Simulation summary

monoclinic RbScGeBr2Cl4 (C2); r²SCAN; maximum zone-centre vibrational frequency of the computational cell: 302.0 cm^-1; ΔH_mix relative to RbScGeCl6 (P312) and RbScGeBr6 (P312): -2.560 meV/atom
monoclinic In2Sn (C2/m); PBEsol (remark: doubtful); DOS within ~0.2 eV of EF: 0.444 states/eV per atom
tetragonal PbBr2 (P4_2/mnm); HSE06; calculated band gap Eg: 3.4 eV; vs experimental value: PbBr2 (Pnma): band gap 4.1 eV (8 K, two-photon excitation spectroscopy)
monoclinic Zr2InAs (Cm); HSE06; mean atomic volume: 22 Å³/atom
rhombohedral Ca2Cu3Si (R-3m), fixed Ca2Ir3Si cell; r²SCAN; mean nearest-neighbour distance: 2.657 Å; mean Cu-site bond distance (CN = 12): 2.867 Å
Sc6Sn2C (Fm-3m), on the lattice of Sc6Sn2O; HSE06; DOS within ~0.2 eV of EF: 0.799 states/eV per atom
Hf3ZrC2S2 (P3m1); HSE06 (remark: doubtful: it includes the strain energy of another functional's geometry); formation energy: -1.5 eV/atom
orthorhombic K4H3Br (Pmmm); PBEsol; G_VRH: 9.46 GPa; aggregate Young's modulus Y (VRH): 23.37 GPa; maximum zone-centre vibrational frequency of the computational cell: 653.6 cm^-1; Voigt-Reuss-Hill Poisson ratio ν_VRH: 0.235; longitudinal sound velocity vl (polycrystalline): 3.817 km/s; transverse wave speed cT in a polycrystalline solid: 2.247 km/s